DFT results

At the GGA-PBEsol level, tetragonal MnFeCo₃Ni₃ (P4̄m2) (-2% isotropic strain within the (001) plane) shows a volume of 10.4 Å³ per atom.
At the HSE06@PBE level, Sr2Bi2O4BrCl (Amm2) (-2.25% biaxial strain in the (001) plane) shows a calculated band gap E_g of 4.39 eV.
At the GW (G0W0@PBE) level, tetragonal HZO (HfZrO₄) (P4̄m2) (+1.2% [001] uniaxial strain) shows a calculated minimum direct energy gap of 6.038 eV.
According to r²SCAN, vacancy-ordered double perovskite cesium tellurium chloride has a volume of 32.8 Å³ per atom. Experiment gives it a volume of 31.65 Å³/atom (diffraction).